formula  symmetry  case  observed  method  remark  result
TaW2 intermetallic  Fmmm, orthorhombic  -  -  r2SCAN+rVV10  -  net magnetic moment 0.0 μB per atom
RuAl2 intermetallic  I4/mmm, tetragonal  -  -  HSE06 with spin-orbit coupling  -  excess of the least direct gap over the band gap by HSE06 with spin-orbit coupling 0.73 eV; narrowing of HSE06's band gap by spin-orbit coupling -0.01 eV
rocksaline MgMoN2 (10-10) surface  -  -  -  DFT-r2SCAN  -  surface energy 2.6 J/m²
BCa2N  P21/c, monoclinic  -  -  DFT-r2SCAN  -  bulk modulus 46 GPa
Au2BaGeS4  I222, orthorhombic  -  -  r2SCAN+rVV10  -  lattice thermal conductivity along a at 300 K by the Boltzmann equation in r2SCAN 2.43 W/(m K); lattice thermal conductivity along b at 300 K by the Boltzmann equation in r2SCAN 0.67 W/(m K); lattice thermal conductivity along c at 300 K by the Boltzmann equation in r2SCAN 1.25 W/(m K); free path beyond which half of the heat is carried at 300 K by the Boltzmann equation in r2SCAN 14.2 nm; mean lattice thermal conductivity with one isotope of each element at 300 K by the Boltzmann equation in r2SCAN 1.46 W/(m K); share of the heat-carrying phonons' scattering that is by four-phonon collisions at 300 K by the Boltzmann equation in r2SCAN 11.1 %
Fe6BC  Pmc21  (011) surface  -  DFT-r2SCAN  -  surface energy 2.5 J/m²
LiHgPO4  Pnma  -  LiHgPO4 (P-421m): volume = 12.14 Å³/atom (293 K, diffraction)  r2SCANh  -  volume 12 Å³ per atom
tantalum vanadium silicide TaVSi4  P2, monoclinic  -  -  G0W0@r2SCAN  -  lifetime of electrons at 2 eV by G0W0 8.5 fs; inelastic mean free path of electrons at 2 eV by G0W0 1.5 nm; inelastic mean free path of electrons at 5 eV by G0W0 0.8 nm; lifetime of holes at 2 eV by G0W0 9.6 fs; inelastic mean free path of holes at 2 eV by G0W0 2.3 nm
Ba3(BO3)P  P63/mmc  -  -  strained cells' stresses (r2SCAN+rVV10)  -  longitudinal modulus, as AMSET was given it 92 GPa
Cu2S2SeSi  Imm2, orthorhombic  -  -  DFT-r2SCAN  -  density 4.45 g/cm³; energy above competing phases 5 meV/atom; cohesive energy 3.97 eV/atom
Y2SeI2  R-3m  -  -  rev-vdW-DF2  -  volume 31 Å³ per atom
lead gallium oxide PbGa2O4  Ama2, orthorhombic  -  -  r2SCAN+rVV10  -  shear modulus 35 GPa; Young's modulus 90 GPa
ordered Hf0.25Zr0.75C  Pm-3m, cubic  -  -  DFT-r2SCAN  -  spin polarisation of the current, negative for the minority spin 0.00 %; lowest plasma frequency of any direction 2.91 eV; highest plasma frequency of any direction 2.91 eV; resistivity times mean free path 36.7 10⁻¹⁶ Ω m²; resistivity times mean free path, along the best axis 36.7 10⁻¹⁶ Ω m²; resistivity times mean free path, along the worst axis 36.7 10⁻¹⁶ Ω m²
Ba12Pd5Cu intermetallic  C2/m, monoclinic  -  -  r2SCAN+rVV10  -  shear modulus 6 GPa; Young's modulus 15 GPa
calcium vanadium oxide Ca6VO8  Fm-3m, cubic  -  -  r2SCAN+U  the magnetic order is undecided  net magnetic moment 0.1 μB per atom
CsAlF4 (cesium tetrafluoroaluminate)  P-62m, hexagonal  -  volume = 16.12 Å³/atom (diffraction)  r2SCAN+rVV10  -  volume 16 Å³ per atom
titanium aluminum nitride Ti3AlN  Cmcm, orthorhombic  -  -  anisotropic Eliashberg theory in r2SCAN  -  superconducting temperature by anisotropic Eliashberg theory in r2SCAN, with any correction for spin-orbit coupling 0.1 K
CrVO4-type indium phosphate  -  -  refractive index = 1.623 (orthorhombic, greatest principal value)  B3LYP, of the electrons alone, at long wavelengths  -  birefringence 0.029; refractive index 1.714
magnesium beryllium selenide MgBeSe2  I-42d, tetragonal  (110) facet  -  r2SCAN+rVV10  -  surface energy 0.6 J/m²
sodium palladium antimonide Na2Pd2Sb  C2/c, monoclinic  -  -  DFT-r2SCAN  -  formation energy -0.4 eV per atom
mercury beryllium telluride HgBeTe2  I-42d, tetragonal  -  -  Boltzmann equation in r2SCAN  -  share of the lattice thermal conductivity that is tunnelling between modes at 300 K by the Boltzmann equation in r2SCAN 5.13 %; ratio of the best direction's lattice thermal conductivity to the worst's at 300 K by the Boltzmann equation in r2SCAN 1.10; lattice thermal conductivity in its worst direction at 300 K by the Boltzmann equation in r2SCAN 1.59 W/(m K); mean width of the phonons, as a share of their frequency, at 300 K by the Boltzmann equation in r2SCAN 2.48 %; mean lattice thermal conductivity at 300 K by the Boltzmann equation in r2SCAN 1.69 W/(m K)
half-Heusler TiPtGe  F-43m  -  -  AMSET without the carriers' screening of phonons (r2SCAN's bands fitted to HSE06's, with spin-orbit coupling)  -  mobility of holes at 900 K by AMSET 17 cm²/(V s); peak power factor with holes at 900 K by AMSET 59.8 μW/(cm K²); Seebeck coefficient with 10¹⁹ holes per cm³ at 900 K by AMSET 553 μV/K; peak figure of merit with holes at 900 K for an assumed lattice 2.03; mobility of holes at 900 K by AMSET along the second-best axis 17 cm²/(V s); rate at which polar phonons scatter holes in the pure crystal at 900 K 68.2 per ps
corundum-type In2O3  R-3c  -  -  full matrix elements in PBEsol, on HSE06's bands  -  hole mobility from full matrix elements 3.5 cm²/(V s)
Ti3Cu4Ga4 intermetallic  Immm, orthorhombic  spin-orbit: if heavy  -  phonons alone in r2SCAN, at 300 K  -  phonon-limited resistivity at 300 K in r2SCAN, with any correction for spin-orbit coupling 37.31 μΩ cm; mean free path of electrons at 300 K in r2SCAN, with any correction for spin-orbit coupling 6.8 nm
aluminum silicide Al3Si  Pm-3m, cubic  -  -  DFT-HSE06  -  bulk modulus in HSE06 83 GPa
ordered MgSn0.5Si0.5N2  I-42m, tetragonal  temperature: 300  -  DFT-HSE06  -  lattice thermal conductivity along c at 300 K by the Boltzmann equation in HSE06 42.55 W/(m K)
In2Te2S  Cc  -  -  AMSET without the carriers' screening of phonons (r2SCAN's bands fitted to HSE06's, with spin-orbit coupling)  -  mobility of holes at 600 K by AMSET 9 cm²/(V s); peak power factor with holes at 600 K by AMSET 6.3 μW/(cm K²); Seebeck coefficient with 10¹⁹ holes per cm³ at 600 K by AMSET 388 μV/K; peak figure of merit with holes at 600 K for an assumed lattice 0.29; mobility of holes at 600 K by AMSET along the second-best axis 8 cm²/(V s); rate at which polar phonons scatter holes in the pure crystal at 600 K 221.3 per ps
Hf3O13Pb4Te  R3m, rhombohedral  -  -  DFT-r2SCAN  -  volume 15 Å³ per atom
hexagonal gadolinium hydroxide  -  -  -  r2SCAN with the gap of HSE06, with independent particles  -  film's extinction coefficient k at 193 nm 0.17; film's refractive index n at 193 nm 2.12
indium aluminum fluoride InAl2F9  P-3c1, trigonal  (11-20) facet  -  DFT-r2SCAN  -  surface energy 1.0 J/m²
Hf2MoIr intermetallic  Fm-3m, cubic  (111) facet  -  DFT-r2SCAN  -  surface energy 2.8 J/m²
calcium neodymium cobalt oxide CaNdCoO4  I4mm, tetragonal  (100) facet, NM calculation  -  r2SCAN+U  -  surface energy 1.5 J/m²